First-principles data

TlVBr6 (space group F-43m) was studied in rSCAN, where its atomic volume equals 33 Å^3/atom.
Within r²SCAN, GaSc₂N₃ (gallium scandium nitride) (space group Imm2, #44) is found to have an atomic volume of 13 Å^3/atom.
Within HSE06, Bi1 C3 Lu1 N6 (space group R3, #146) (+2% isotropic strain within the (0001) plane) is found to have an atomic volume of 17 Å^3/atom.
K4LiCuAsSb (space group Cm) was studied in PET-OMAD-S (machine-learned potential), where its atomic volume equals 30 Å^3/atom.
Within HISS, ordered Ta₀.₅Nb₀.₅AsP (space group Pm, #6) is found to have an atomic volume of 17 Å^3/atom.
Within PBEsol, the Mo-Ru-Al compound MoRu₂Al₆ (space group Fmmm, #69) (-0.5% isotropic strain within the (001) plane) is found to have an atomic volume of 14 Å^3/atom.
Within vdW-DF-cx, HfV₂N (hafnium vanadium nitride) (space group P4/nmm, #129) is found to have an atomic volume of 13 Å^3/atom.
C₆H₅NO₂ (space group P1̄, #2) was studied in HSE06+D3, where its atomic volume equals 10 Å^3/atom. Experiment gives it a volume of 9.91 Å³/atom (295 K, diffraction).
Within r²SCAN+D3(BJ), 4H-SnS₂ (+1% [112̄0] uniaxial strain) is found to have an atomic volume of 23 Å^3/atom.
Within PET-MAD-S 1.6 (machine-learned potential), As1 N5 Sc6 (space group P31m, #157) (+0.5% isotropic strain within the (0001) plane) is found to have an atomic volume of 16 Å^3/atom.
Within PBEsol, InAlS₃ (indium aluminum sulfide) (space group P6₃/mmc, #194) is found to have an atomic volume of 20 Å^3/atom.
Within r²SCAN, Mg2Cd5STe6 (space group Cm) (+1% uniaxial strain along [010]) is found to have an atomic volume of 33 Å^3/atom.